First-principles data

crystal	space group	system	functional	remark	result	observed
SnTe	R3m, no. 160	-	DFT-LDA	-	volume per atom 30.4 Å³/atom	SnTe (Fm-3m): volume = 31.11 Å³/atom (diffraction)
Ba2SnTiO6	P4/mmm, no. 123	at a pressure of 2 GPa	r²SCAN	doubtful	conduction-band effective mass 0.72 m0	-
Pb2O3	P21/c	+3.6% uniaxial strain along [100]	PET-MAD-S 1.6 (machine-learned potential)	-	volume per atom 15.9 Å³/atom	unstrained Pb2O3 (P21/c): volume = 15.28 Å³/atom (diffraction)
ZnS	P63/mmc	-	MACE-MPA-0 (machine-learned potential)	-	ΔEf -0.50 eV per atom	ZnS (phase not stated): formation enthalpy = -205.98 kJ/mol (298.15 K)
Sr2AlTaO6	C2/m	+1.5% uniaxial strain along [010]	GGA-PBE	-	volume per atom 12.3 Å³/atom	-
spinel FeCr2S4	Fd-3m, no. 227	(001) in-plane biaxial strain of -1.5%	GGA-PBEsol	not the ground state	magnetic moment per atom 1.38 μB/atom	unstrained FeCr2S4 (spinel, Fd-3m): saturation moment per atom = 0.227 μB
YScTa2O8	P2, no. 3	(010) in-plane biaxial strain of -0.75%	PET-OMat-S (machine-learned potential)	-	energy relative to the unstrained structure 1.335 meV per atom; mean in-plane normal stress in the tension-positive convention -2.285 GPa	-
AlNbO4	Pbcn, no. 60	(001) in-plane biaxial strain of -2.4%	PBE0	-	theoretical smallest valence-to-conduction band gap at the same k-point 5.112 eV	-